{"compound": "PuPt", "space_group": "Pm-3m", "method": "DFT (LDA)", "near-Fermi-level density of states (DOS, window half-width ≈ 0.2 eV) [states/eV per atom]": 3.773, "average Fermi velocity [10⁵ m/s]": 1.446, "spin polarization near E_F [%]": 87.40, "highest spin moment of any atom [μ_B]": 5.080}
{"compound": "Pb2H7NS", "space_group": "Cc", "method": "hybrid DFT (HSE06)", "remark": "doubtful: it includes the strain energy of another functional's geometry", "formation enthalpy [eV per atom]": -0.03}
{"compound": "NaZn₄As₃", "space_group": "#166", "system": "uniaxial strain ε = +1.6% along [11-20]", "method": "DFT (r2SCAN)", "theoretical minimum vertical band gap [eV]": 0.344}
{"compound": "Ag₂AlGaGeO₆", "space_group": "#5", "method": "MACE-MPA-0 (machine-learned potential)", "remark": "without LO-TO splitting", "highest Γ-point phonon frequency [cm-1]": 630}
{"compound": "SrCaZnP2", "space_group": "Cmc21", "system": "-3% biaxial strain in the (001) plane", "method": "DFT (r2SCAN)", "V/N [Å3/atom]": 22.7}
{"compound": "NpSn₃", "space_group": "#123", "system": "(100) plane strained biaxially by +1%", "method": "DFT (r2SCAN)", "V/N [Å3/atom]": 25.8, "measured": "unstrained NpSn3 (Pm-3m): volume 24.77 Å³/atom (diffraction)"}
{"compound": "MgAl2O4", "space_group": "R3m", "system": "-1.2% uniaxial strain along [11-20]", "method": "HSEsol", "V/N [Å3/atom]": 9.2, "measured": "unstrained MgAl2O4 (Fd-3m): volume 9.87 Å³/atom (diffraction)"}
{"compound": "BaSnV2O8", "space_group": "P-3m1", "method": "WC", "elastic tensor component C13 [GPa]": 49.70, "elastic tensor component C33 [GPa]": 113.0, "elastic tensor component C44 [GPa]": 19.65, "Poisson's ratio (Hill)": 0.366, "longitudinal sound speed in the polycrystalline material [km/s]": 5.181, "polycrystalline shear wave velocity [km/s]": 2.378}
{"compound": "Cd₂Hg₂Se₃Te", "space_group": "#160", "method": "DFT (PBEsol)", "formation enthalpy [eV per atom]": -0.35}
{"compound": "Ca₂Au₂AsSb", "space_group": "#156", "method": "DFT (PBEsol)", "near-Fermi-level density of states (DOS, window half-width ≈ 0.2 eV) [states/eV per atom]": 0.065}
{"compound": "Pt2NiCo3", "space_group": "C2/m", "method": "DFT (PBEsol)", "longitudinal sound speed in the polycrystalline material [km/s]": 5.347, "polycrystalline shear wave velocity [km/s]": 2.883, "Θ_D (elastic) [K]": 416.1}
{"compound": "NiB₂SiO₆", "space_group": "#148", "method": "DD-r2SCANH", "net spin moment [μB per atom]": 0.20}
{"compound": "HfTi2PdNi3P4", "space_group": "Pm", "system": "at 8 GPa", "method": "DFT (r2SCAN)", "theoretical VBM–CBM gap [eV]": 0.00}
{"compound": "Tl₂MnSiTe₄", "space_group": "#121", "method": "hybrid DFT (HSE06)", "lattice parameter along the a axis [angstrom]": 8.577, "c [angstrom]": 6.982, "mass density [g/cm3]": 6.481, "mean nearest-neighbor separation [angstrom]": 2.803}
{"compound": "Co3GeSi", "space_group": "Cmcm", "system": "-0.8% biaxial strain in the (001) plane", "method": "DFT (PBEsol)", "net spin moment [μB per atom]": 0.25}
{"compound": "orthorhombic-I ZrO2", "space_group": "Pbca", "system": "+1.6% biaxial strain in the (001) plane", "method": "PET-OMAD-S (machine-learned potential)", "energy relative to the unstrained structure [meV/atom]": 6.447, "average in-plane normal stress (+ tensile, − compressive) [GPa]": 5.790}
{"compound": "Ti5Ni6Cu", "space_group": "Immm", "method": "PBEsol+DMFT", "largest local d moment surviving at long times in the paramagnet [μ_B]": 0.208, "max. d-shell μ_inst [μ_B]": 1.643, "quasiparticle mass enhancement factor m*/m_b": 1.264}
{"compound": "PuCo2", "space_group": "Fd-3m", "method": "DFT (PBEsol)", "remark": "doubtful", "formation enthalpy [eV per atom]": -0.29}
{"compound": "HgCdSTe", "space_group": "R3m", "system": "+1% biaxial strain in the (0001) plane", "method": "DFT (PBEsol)", "V/N [Å3/atom]": 30.0}
{"compound": "β-SnSe", "space_group": "#63", "system": "(001) plane strained biaxially by +1.5%", "method": "r2SCAN+rVV10", "remark": "doubtful: the gap is so narrow that the bands may be inverted", "hole conductivity effective mass (directional harmonic mean) [m_0]": 0.105, "measured": "unstrained SnSe (Pnma): hole mass 0.35 m_e (photoemission)"}
{"compound": "SrLaVO₄", "space_group": "#107", "method": "hybrid DFT (HSE06)", "remark": "doubtful: it includes the strain energy of another functional's geometry", "formation enthalpy [eV per atom]": -3.12}
{"compound": "NbMoRuCo", "space_group": "#216", "method": "DFT (PBEsol)", "average Fermi velocity [10⁵ m/s]": 1.931, "spin polarization near E_F [%]": -30.79, "highest spin moment of any atom [μ_B]": 0.469, "magneto-crystalline anisotropy energy per atom (positive values indicate an easy axis) [meV/atom]": 0.000, "uniaxial magnetocrystalline anisotropy constant K_u (positive for easy axis) [MJ/m³]": 0.000}
{"compound": "cinnabar (HgS)", "space_group": "P3221", "method": "rev-vdW-DF2", "theoretical minimum vertical band gap [eV]": 1.273, "measured": "band gap 2.0 eV"}
{"compound": "Ga₃As₂Sb", "space_group": "#157", "method": "DFT (PBEsol)", "formation enthalpy [eV per atom]": -0.22}